| Formula | Symmetry | Case | Method | Remark | Result | measured |
|---|---|---|---|---|---|---|
| NiSi2 | Fm-3m | +0.75% biaxial strain in the (110) plane | PBEsol | without LO-TO splitting | highest Γ-point phonon frequency 333 cm⁻¹ | - |
| BaIr₂Cu | R3m | (0001) biaxial strain, ε = -1.2% | PET-OMat-S (machine-learned potential) | - | strain energy E_s 6.898 meV atom⁻¹; average in-plane normal stress (+ tensile, − compressive) -3.975 GPa | - |
| In₂PBi | I-42d | - | PBEsol | - | lowest zone-centre optic mode frequency (negative when imaginary) 31.64 cm⁻¹ | - |
| TaWV₂S₈ | Pmm2 | +2.4% equibiaxial strain in (010), other strain components zero | HSEsol | - | largest on-site spin moment 1.503 Bohr magnetons | - |
| Zn₂Cu | P4/nmm | (001) biaxial strain, ε = -1.2% | PBEsol | - | lowest zone-centre optic mode frequency (negative when imaginary) 73.75 cm⁻¹ | - |
| Ti₈Mo₂CuNi | I4/mmm | - | r2SCAN | - | mean density of states in a window of roughly ±0.4 eV centred on E_F 1.365 states/eV per atom | - |
| ZrSnO₄ | I4₁/amd | - | HSE06 | - | atomic volume 13.1 Å^3/atom | - |
| Ga7As6P | I-4m2 | - | HSE06 | - | calculated min. direct gap 1.532 eV | - |
| CdZn₄S₅ | R3m | shear strain of +5.4% between the [0001] and [11-20] directions | RS-DDH | - | calculated min. direct gap 2.900 eV | CdZn4S5 (alloy, F-43m): band gap 3.25 eV (film, 190 nm, optical absorption) |
| GdGa₃O₆ | R3 | uniaxial [0001] strain of -1.2% | PBEsol+SOC | - | calculated band gap 2.70 eV | - |
| AlSiP | P3m1 | (0001) biaxial strain, ε = -3% | PBEsol | - | calculated min. direct gap 1.973 eV | - |
| MgPt₂In | I4/mmm | - | r2SCAN | - | a-axis length 4.183 Å; cell length c 7.537 Å; crystallographic density D_x 13.33 g/cm^3; mean nearest-neighbour distance 2.815 Å | - |
| LiCuZn2 | P63/mmc | - | HSE06 | - | calculated band gap 0.00 eV | - |
| Na3In2GaO6 | P-31m | -2% uniaxial strain along [0001] | PBEsol | - | static ε_r 11.5 | - |
| K₂NaTaO₈ | I-42m | - | optB88-vdW+U | - | calculated min. direct gap 2.829 eV | - |
| TeOBr2I2 | C2/m | on the lattice of WOBr2I2 | rMS-RPBEl | - | mean density of states in a window of roughly ±0.2 eV centred on E_F 0.661 states/eV per atom | - |
| MgLaNi₂P₂ | P-3m1 | - | LDA | - | atomic volume 15.2 Å^3/atom | - |
| K₂RbSc₃Te₆ | Cm | - | PBEsol | - | calculated min. direct gap 1.204 eV | - |
| In7P2As5 | R3m | - | r2SCAN | - | enthalpy of formation -0.38 eV per atom | - |
| CsTlIn₂Cl₄ | P2/m | - | HSE06 | - | calculated band gap 3.07 eV | - |
| LaYCu₂Ga₆ | Amm2 | - | HSE06 | without LO-TO splitting | highest Γ-point phonon frequency 253 cm⁻¹ | - |
| K₂CaH₃F | Immm | (001) biaxial strain, ε = +1% | PBEsol | without LO-TO splitting | highest Γ-point phonon frequency 1226 cm⁻¹ | - |
| calcia | P6₃/mmc | - | optB88-vdW | doubtful: the result may have an error that comes from the set-up or the analysis; without LO-TO splitting | highest Γ-point phonon frequency 454 cm⁻¹ | CaO (Fm-3m): highest zone-centre phonon 311 cm⁻¹ |
| CsLiTeBrCl₅ | P1 | - | TASK | - | calculated band gap 3.70 eV | - |
| V3C2N | Immm | +1% biaxial strain in the (001) plane | HISS | - | calculated band gap 0.00 eV | - |
| MnSc₂S₂Se₂ | P1 | - | PBEsol | - | atomic volume 25.5 Å^3/atom | - |
| ZrTiS₆ | Pm | - | r2SCAN+D3(BJ) | - | Γ-point frequency of the computational cell's topmost phonon branch 576.1 cm⁻¹; E_mix (ref. ZrS₃ and TiS₃, both P21/m) 17.17 meV atom⁻¹ | - |
| Ta₂W₃Nb₂ | R-3m | - | PET-MAD-S 1.6 (machine-learned potential) | - | lowest zone-centre optic mode frequency (negative when imaginary) 98.84 cm⁻¹ | - |
| Zn3MoN4 | Pmn21 | - | PBEsol | without LO-TO splitting | highest Γ-point phonon frequency 836 cm⁻¹ | - |
| BaSrAsI | R3m | +1.6% equibiaxial strain in (11-20), other strain components zero | MACE-MPA-0 (machine-learned potential) | without LO-TO splitting | highest Γ-point phonon frequency 134 cm⁻¹ | - |
| LuAgO | P4/nmm | - | HISS | without LO-TO splitting | highest Γ-point phonon frequency 579 cm⁻¹ | - |
| Mo₅W | P4/mmm | - | r2SCAN | doubtful | mean density of states in a window of roughly ±0.2 eV centred on E_F 0.490 states/eV per atom | - |